{"compound": "Sn₂PbSrO₆", "space_group": "R3", "system": "+1.6% uniaxial deformation along [0001]", "method": "r²SCAN", "lattice constant a [angstrom]": 5.557, "c [angstrom]": 17.13, "D_calc [g/cm³]": 6.830, "mean nearest-neighbour (NN) spacing [angstrom]": 2.133, "shortest Pb–neighbor distance in the first coordination shell [angstrom]": 2.340, "distance from lead to the furthest atom in its first coordination sphere [angstrom]": 2.340}
{"compound": "Ta2CrIr", "space_group": "P4/mmm", "system": "-1.2% biaxial strain in the (001) plane", "method": "LDA", "electronic DOS in a window of about ±0.2 eV centered on the Fermi energy [states/eV per atom]": 0.624, "average band velocity magnitude at EF [10⁵ m/s]": 3.886, "energy relative to the unstrained structure [meV atom⁻¹]": 2.746, "direction-averaged in-plane stress σip (positive for tension) [GPa]": -2.729}
{"compound": "Cd₃Mg₂S₃Te₂", "space_group": "R3m", "method": "DD-r2SCANH", "calculated direct gap Eg,dir [eV]": 1.556}
{"compound": "SnS2", "space_group": "R-3m", "system": "+1.5% uniaxial strain along [1-100]", "method": "PBEsol0", "calculated band gap Eg [eV]": 2.8, "measured": "unstrained SnS2 (berndtite, P-3m1): band gap 2.1 eV"}
{"compound": "Ti7Ge", "space_group": "Pm-3", "method": "PBEsol", "polycrystalline Poisson's ratio ν (Hill average)": 0.373, "polycrystalline longitudinal elastic wave velocity vl [km s⁻¹]": 5.590, "shear sound speed (polycrystalline) [km s⁻¹]": 2.516, "Debye temperature (elastic) [K]": 334.4}
{"compound": "SrEuAu2P2", "space_group": "Imm2", "method": "HSE06", "magnetic moment [μB/atom]": 1.2}
{"compound": "GaLaSi₂", "space_group": "P3̄m1", "system": "fixed LaAlSi₂ cell", "method": "HSE06", "remark": "without LO-TO splitting", "highest optical phonon frequency at Γ [1/cm]": 336}
{"compound": "In₃ScSr₂O₈", "space_group": "Cm", "method": "r²SCAN", "highest zone-center phonon frequency of the computed cell [1/cm]": 641.7, "formation energy referenced to the Cmcm phases of SrSc₂O₄ and SrIn₂O₄ [meV atom⁻¹]": 8.464}
{"compound": "OsCs₂O₂F₄", "space_group": "C2/m", "method": "PBEsol", "Voigt–Reuss–Hill shear modulus [GPa]": 10.28, "isotropic Young's modulus in the Voigt–Reuss–Hill (VRH) scheme [GPa]": 26.69, "highest zone-center phonon frequency of the computed cell [1/cm]": 927.0, "polycrystalline Poisson's ratio ν (Hill average)": 0.298, "polycrystalline longitudinal elastic wave velocity vl [km s⁻¹]": 2.527, "shear sound speed (polycrystalline) [km s⁻¹]": 1.355}
{"compound": "Cd₂NaCsAs₂", "space_group": "P3̄m1", "method": "MS2", "remark": "doubtful: the gap is so narrow that the bands may be crossed or inverted", "calculated direct gap Eg,dir [eV]": 0.133}
{"compound": "GaPtBa", "space_group": "P6₃/mmc", "system": "fixed SrPtGa cell", "method": "r²SCAN", "bulk resistivity at room temperature [μΩ-cm]": 28}
{"compound": "gamma''-Ni₃Nb", "system": "+1% uniaxial deformation along [110]", "method": "r2SCAN+SOC", "mean atomic volume [Å³/atom]": 12, "measured": "unstrained Ni3Nb (I4/mmm): volume 12.14 Å³/atom (diffraction)"}
{"compound": "NaLiAl2Te4", "space_group": "I-4", "method": "PET-OMAD-S+D3(BJ) (machine-learned potential)", "remark": "without LO-TO splitting", "highest optical phonon frequency at Γ [1/cm]": 338}
{"compound": "CuAu₂SbS₄", "space_group": "I4̄2m", "method": "PBEsol", "remark": "without LO-TO splitting", "highest optical phonon frequency at Γ [1/cm]": 298}
{"compound": "ZnAg₂SiTe₄", "space_group": "I4̄", "method": "PBEsol", "Debye temperature (elastic) [K]": 190.8}
{"compound": "Al₂MgTe₄", "space_group": "I4̄", "method": "LDA", "mean atomic volume [Å³/atom]": 31}
{"compound": "KGeP", "space_group": "P6₃mc", "method": "PBEsol", "CBM effective mass [m0]": 0.29}
{"compound": "Al₃PtRu₂", "space_group": "Cmmm", "system": "P = 4.5 GPa", "method": "PET-OMAD-S (machine-learned potential)", "lowest optical phonon frequency at Γ (imaginary shown as negative) [1/cm]": 118.9}
{"compound": "CsOsF6", "space_group": "R-3", "system": "+1.5% uniaxial strain along [1-100]", "method": "PET-OMat-S (machine-learned potential)", "remark": "without LO-TO splitting", "highest optical phonon frequency at Γ [1/cm]": 627}
{"compound": "Ti₅MoN₆", "space_group": "P4/mmm", "method": "PBEsol", "remark": "without LO-TO splitting", "highest optical phonon frequency at Γ [1/cm]": 611}
{"compound": "Ir4Bi4TeSe3", "space_group": "R3", "method": "mBEEF", "ΔHf [eV per atom]": -0.2}
{"compound": "Sc3Co6CdIn2", "space_group": "C2/m", "method": "PET-OMat-S (machine-learned potential)", "ΔHf [eV per atom]": -0.1}
{"compound": "NiTi₂", "space_group": "I4/mmm", "system": "(001) in-plane biaxial strain of +2.4%", "method": "r²SCAN", "lowest optical phonon frequency at Γ (imaginary shown as negative) [1/cm]": 165.5}
{"compound": "CuAg₇", "space_group": "Fm3̄m", "method": "HSE06", "electronic DOS in a window of about ±0.2 eV centered on the Fermi energy [states/eV per atom]": 0.254}